## BiScSeTe2, sheet
PET-MAD-S 1.6 (machine-learned potential) results
formation energy: -0.93 eV per atom

## PtSnS4 (No. 164)
PET-OMAD-S+D3(BJ) (machine-learned potential) results
remark: doubtful: it relaxed to a cell whose proportions differ from the given one's by over 8%
formation energy: -0.56 eV per atom

## Ca3BaO (Pm-3m)
DFT (PBEsol) results
formation energy: -0.83 eV per atom

## SnWTe4 (No. 156)
rev-vdW-DF2 results
formation energy: 0.12 eV per atom

## Co3FeSe8 (No. 148)
PET-OMat-S (machine-learned potential) results
formation energy: -0.30 eV per atom

## CoNiPAs (Pmm2)
SCAN results
remark: doubtful: it includes the strain energy of another functional's geometry
formation energy: -0.35 eV per atom

## Ni3Ag3Sn2 (Pmm2)
DFT (PBE) results
formation energy: 0.05 eV per atom

## tin(II) bromide iodide (No. 129)
DFT (PBE) results
formation energy: -0.64 eV per atom

## TiS (R-3m)
PW91 results
remark: doubtful: it includes the strain energy of another functional's geometry
formation energy: -1.38 eV per atom
observed: TiS (P63/mmc): formation enthalpy -269.8 kJ/mol (thermochemical tables of Kubaschewski et al.)

## ZnPb2SeTe2 (No. 156)
DFT-LDA results
formation energy: -0.30 eV per atom

## GaNi3Ti3Hf2 (No. 193)
DFT (PBE) results
formation energy: -0.23 eV per atom

## NiPdGe2 (No. 31)
DFT (PBE) results
formation energy: -0.29 eV per atom

## Zr2Ba3Te7 (No. 139)
r2SCAN meta-GGA results
formation energy: -1.48 eV per atom

## MgCdZn2S4 (P3m1)
r2SCAN meta-GGA results
formation energy: -1.09 eV per atom

## SnIn2ZnO6 (No. 187)
PBEsol+D3(BJ) results
formation energy: -1.54 eV per atom

## ordered GaP0.2As0.4Sb0.4 (No. 160)
DFT-LDA results
formation energy: -0.21 eV per atom